In6As5N (P31m) was studied in DFT-PBEsol (remark: without LO-TO splitting), where its maximum zone-center phonon frequency (no LO-TO splitting) equals 480 cm^-1.
Within HSEsol, Ag4LaY (F-43m, cubic) (remark: without LO-TO splitting) is found to have a maximum zone-center phonon frequency (no LO-TO splitting) of 188 cm^-1.
Within PET-OMAD-S+D3(BJ) (machine-learned potential), GeC (P4_2/mnm, tetragonal) (lattice fixed to that of SiC) (remark: without LO-TO splitting) is found to have a maximum zone-center phonon frequency (no LO-TO splitting) of 979 cm^-1.
ScMoSnN (P-3m1, trigonal) was studied in PET-OMAD-S (machine-learned potential) (remark: without LO-TO splitting), where its maximum zone-center phonon frequency (no LO-TO splitting) equals 510 cm^-1.
CaSnF6 (P312) (at 16 GPa) was studied in DFT (LDA) (remark: without LO-TO splitting), where its maximum zone-center phonon frequency (no LO-TO splitting) equals 660 cm^-1.
Within DFT-PBEsol, FeRhNi (I4mm, tetragonal) (remark: without LO-TO splitting) is found to have a maximum zone-center phonon frequency (no LO-TO splitting) of 282 cm^-1.
Lu2SbO2 (I4/mmm, tetragonal) was studied in MACE-MPA-0 (machine-learned potential) (remark: without LO-TO splitting), where its maximum zone-center phonon frequency (no LO-TO splitting) equals 517 cm^-1.
Within DFT-r2SCAN, CuMnAs (P4/nmm, tetragonal) (biaxially strained by -1% in the (001) plane) (remark: not the ground state; doubtful: it relaxed to a cell whose proportions differ from the given one's by over 8%; without LO-TO splitting) is found to have a maximum zone-center phonon frequency (no LO-TO splitting) of 220 cm^-1.
Within DFT-HSE06, zinc-blende SiGe (uniaxial strain ∥ [110]: +2.25%) (remark: without LO-TO splitting) is found to have a maximum zone-center phonon frequency (no LO-TO splitting) of 421 cm^-1. Experiment gives Si0.5Ge0.5 (diamond-type random alloy, Fd-3m) a highest zone-centre phonon of 490 cm⁻¹ (film, 300 K, Raman scattering).
Within MACE-MPA-0+D3(BJ) (machine-learned potential), tungstenite (WS2) (P6_3/mmc, hexagonal) (shear strain of +3.38% between the [11-20] and [0001] directions) (remark: without LO-TO splitting) is found to have a maximum zone-center phonon frequency (no LO-TO splitting) of 441 cm^-1. Experimentally, WS2 (P63/mmc) has a highest zone-centre phonon of 438 cm⁻¹ (at 300 K, by infrared reflectance, on a pressed pellet).
Within DFT-HSE06, RbNaPtF6 (P312, trigonal) (remark: without LO-TO splitting) is found to have a maximum zone-center phonon frequency (no LO-TO splitting) of 604 cm^-1.
V5Fe (P4/mmm, tetragonal) was studied in DFT-HSE06 (remark: without LO-TO splitting), where its maximum zone-center phonon frequency (no LO-TO splitting) equals 347 cm^-1.